First-principles data

When WGe2 [I4/mmm] (+1% biaxial strain in the (001) plane) is calculated with HSE06, the DOS within ~0.2 eV of E_F is 0.096 states/eV per atom, the strain energy E_s is 4.169 meV per atom and the ⟨σ_∥⟩ (tension positive) is 4.435 GPa.

We ran HSE06 on ordered Sr0.5Ca0.5AuAl [P-3m1] (on the lattice of SrCaAu2Ga2) and found that its DOS within ~0.2 eV of E_F is 0.488 states/eV per atom.

We ran HSEsol on Li3O [P-31m] and found that its DOS within ~0.2 eV of E_F is 0.066 states/eV per atom.

We ran r2SCAN on WVCN [Amm2] and found that its DOS within ~0.2 eV of E_F is 0.128 states/eV per atom.

We ran PBEsol on AuPt [R-3m] and found that its DOS within ~0.2 eV of E_F is 0.602 states/eV per atom and its average Fermi velocity is 6.365 10⁵ m/s.

When IrTiCa [P4/nmm] is calculated with HSE03+SOC, the DOS within ~0.2 eV of E_F is 0.881 states/eV per atom.

We ran SCAN on Ni2CoPtSi2 [P4mm] and found that its DOS within ~0.2 eV of E_F is 0.551 states/eV per atom.

When CuLa [P63/mmc] is calculated with HSE06, the DOS within ~0.2 eV of E_F is 0.976 states/eV per atom and the average Fermi velocity is 4.166 10⁵ m/s.

When Pt3W2 [I4/mmm] is calculated with PBEsol, the DOS within ~0.2 eV of E_F is 0.769 states/eV per atom, the Voigt–Reuss–Hill shear modulus is 136.2 GPa, the Young's modulus E in the Hill approximation is 355.7 GPa, the single-crystal elastic constant C11 is 570.2 GPa, the single-crystal elastic constant C12 is 117.3 GPa and the single-crystal elastic constant C13 is 223.7 GPa.

We ran vdW-DF on hexagonal Sb2Te [P-3m1] (-1.6% uniaxial strain along [1-100]) and found that its DOS within ~0.2 eV of E_F is 0.074 states/eV per atom, its strain energy E_s is 1.103 meV per atom and its stress along the uniaxial loading direction (positive for tension) is -0.609 GPa.

We ran HSE06 on In2Ga3AsBi4 [R3m] (on the lattice of In2Al3AsBi4) and found that its DOS within ~0.2 eV of E_F is 0.080 states/eV per atom.

When Cu4Ag [I4/m] is calculated with PBEsol, the DOS within ~0.2 eV of E_F is 0.295 states/eV per atom.

We ran MS-PBEl on AuPdBa2P2 [P-6m2] (at 2 GPa) (remark: doubtful: the average over energy may be far from the value at the Fermi level itself, and can even change the other way) and found that its DOS within ~0.2 eV of E_F is 0.187 states/eV per atom.

We ran PBEsol on Pt2Mo-type VNi2 [Immm] and found that its DOS within ~0.2 eV of E_F is 0.845 states/eV per atom, its average Fermi velocity is 3.529 10⁵ m/s, its Drude ħω_p (rms average over x, y and z) is 5.383 eV and its ρ_0λ averaged over transport directions is 6.740 10⁻¹⁶ Ω m².

When Ag5Ge [C2/m] is calculated with LDA (VWN), the DOS within ~0.2 eV of E_F is 0.309 states/eV per atom.

We ran PBEsol on PtNi5 [P-6m2] (-1.5% biaxial strain in the (0001) plane) and found that its DOS within ~0.2 eV of E_F is 1.979 states/eV per atom, its near-E_F spin polarization is -81.43 %, its maximum site-projected spin moment is 0.710 Bohr magnetons, its strain energy E_s is 7.124 meV per atom and its ⟨σ_∥⟩ (tension positive) is -6.595 GPa.

We ran PBEsol on MnFe [P-6m2] and found that its DOS within ~0.2 eV of E_F is 1.138 states/eV per atom, its average Fermi velocity is 3.557 10⁵ m/s, its Voigt–Reuss–Hill shear modulus is 182.5 GPa, its Young's modulus E in the Hill approximation is 460.1 GPa, its single-crystal elastic constant C11 is 551.8 GPa and its single-crystal elastic constant C12 is 227.3 GPa.

We ran BEEF-vdW on WSi2C3 [Imm2] (+0.75% uniaxial strain along [001]) and found that its DOS within ~0.2 eV of E_F is 0.429 states/eV per atom, its strain energy E_s is 0.447 meV per atom and its stress along the uniaxial loading direction (positive for tension) is 1.755 GPa.

When Cu5IrTi2 [C222] is calculated with HSE06, the DOS within ~0.2 eV of E_F is 0.241 states/eV per atom.

When quaternary Heusler CrFeCoGa [F-43m] is calculated with PBEsol (remark: doubtful), the DOS within ~0.2 eV of E_F is 0.448 states/eV per atom, the average Fermi velocity is 1.923 10⁵ m/s, the near-E_F spin polarization is 16.89 %, the Voigt–Reuss–Hill shear modulus is 91.96 GPa, the Young's modulus E in the Hill approximation is 237.8 GPa and the single-crystal elastic constant C11 is 253.1 GPa.

We ran OFR2 on GaMn2C [C2/m] and found that its DOS within ~0.2 eV of E_F is 0.474 states/eV per atom, its average Fermi velocity is 3.238 10⁵ m/s, its near-E_F spin polarization is -29.46 % and its maximum site-projected spin moment is 2.440 Bohr magnetons. In the lab, GaMn2C (P63/mmc) shows an ordered moment of 1.51 μB (film, 150 nm, for Mn, 300 K, neutron diffraction).

We ran r2SCAN+D3(BJ)-ATM on Hf2YN3 [P-3m1] (+2% uniaxial strain along [0001]) and found that its DOS within ~0.2 eV of E_F is 0.248 states/eV per atom, its strain energy E_s is 5.787 meV per atom and its stress along the uniaxial loading direction (positive for tension) is 7.445 GPa.

We ran HSE03 on Zn2RhTi3 [P4mm] and found that its DOS within ~0.2 eV of E_F is 0.476 states/eV per atom.

We ran PBEsol on ErRbTe2 [R-3m] (remark: doubtful) and found that its DOS within ~0.2 eV of E_F is 1.675 states/eV per atom.

When Al5N4Sb [I-4m2] is calculated with r2SCAN, the DOS within ~0.2 eV of E_F is 0.207 states/eV per atom.

We ran r2SCAN-L on NiCoZr2 [P21/m] (at 8 GPa) and found that its DOS within ~0.2 eV of E_F is 0.798 states/eV per atom.

When ScTe [P63/mmc] (-0.8% biaxial strain in the (0001) plane) is calculated with r2SCAN+SOC, the DOS within ~0.2 eV of E_F is 0.595 states/eV per atom, the strain energy E_s is 0.858 meV per atom and the ⟨σ_∥⟩ (tension positive) is -0.695 GPa.

We ran PBEsol on CuPtCaSr [F-43m] (on the lattice of SrCaPtAu) and found that its DOS within ~0.2 eV of E_F is 0.531 states/eV per atom, its average Fermi velocity is 5.934 10⁵ m/s, its Drude ħω_p (rms average over x, y and z) is 4.980 eV and its ρ_0λ averaged over transport directions is 13.52 10⁻¹⁶ Ω m².

When PbFe5 [P-3m1] is calculated with r2SCAN+SOC, the DOS within ~0.2 eV of E_F is 0.498 states/eV per atom, the maximum site-projected spin moment is 2.884 Bohr magnetons and the maximum magnitude of the site-projected orbital moment is 0.079 Bohr magnetons.

We ran revTPSS on BaLaPd2P2 [P-3m1] and found that its DOS within ~0.2 eV of E_F is 0.261 states/eV per atom.

When CuPt2W [P4/mmm] is calculated with r2SCAN, the DOS within ~0.2 eV of E_F is 0.439 states/eV per atom and the average Fermi velocity is 5.734 10⁵ m/s.

When Zr4PtAg [P4/mmm] is calculated with PBEsol, the DOS within ~0.2 eV of E_F is 0.540 states/eV per atom, the Voigt–Reuss–Hill shear modulus is 52.08 GPa, the Young's modulus E in the Hill approximation is 137.8 GPa, the single-crystal elastic constant C11 is 203.6 GPa, the single-crystal elastic constant C12 is 88.53 GPa and the single-crystal elastic constant C13 is 110.2 GPa.